With r²SCAN-L, we obtain for CuHfPb [P6<sub>3</sub>/mmc, hexagonal] (remark: doubtful) a density of states within about 0.2 eV of the Fermi energy of 0.365 states/eV per atom.

With r²SCAN-L, we obtain for Al<sub>2</sub>Fe<sub>3</sub>Ti [P4/mmm, tetragonal] a total magnetic moment per atom of 0.24 μB/atom.

Calculations on ordered AgAlS<sub>0.5</sub>Te<sub>1.5</sub> [P1, triclinic] (ordered, space group P1, 42% unlike pairs) with r²SCAN yield a heat of formation of -0.53 eV per atom.

Calculations on ordered CoAl<sub>0.5</sub>In<sub>0.5</sub> [P-3m1, trigonal] with MACE-MPA-0 (machine-learned potential) yield a heat of formation of -0.17 eV per atom.

With HSE06+D3(BJ), we obtain for C<sub>8</sub>H<sub>6</sub>O<sub>2</sub> [P2<sub>1</sub>/c, monoclinic] a calculated energy gap of 3.77 eV.

With BLYP, we obtain for MnSb<sub>2</sub>Yb [P4/nmm, tetragonal] (udud magnetic order) (remark: 4f moments left out) a total magnetic moment per atom of 0.00 μB/atom.

With GGA-PBEsol, we obtain for La3AuGa5 [P-62m] a heat of formation of -0.65 eV per atom.

With HSE, we obtain for Br<sub>5</sub>CsSn<sub>2</sub> [I4/mcm, tetragonal] (uniaxially strained by -1.5% along [110]) a calculated energy gap of 3.18 eV. Measurements on unstrained Br5CsSn2 (I4/mcm) find an optical gap of 3.3 eV (powder, diffuse reflectance).

With CHGNet 0.3.0 (machine-learned potential), we obtain for Co<sub>3</sub>Ni [P-6m2, hexagonal] (under 8 GPa pressure) an atomic volume of 10.2 Å^3/atom.

Calculations on Mn<sub>2</sub>Si<sub>2</sub>Th [I4/mmm, tetragonal] (moments aligned ↑↑↓) with r²SCAN (remark: doubtful) yield an E − E(FM start) of 1.563 meV per Mn atom.

Calculations on Mo<sub>3</sub>S<sub>4</sub> [R-3, rhombohedral] (uniaxially strained by -0.75% along [1-100]) with BEEF-vdW yield an atomic volume of 19.5 Å^3/atom. As measured, unstrained Mo3S4 (R-3) has a volume of 18.99 Å³/atom (diffraction).

Calculations on Ru4PtNi [P3m1] with v2-sregTM yield a calculated energy gap of 0.00 eV.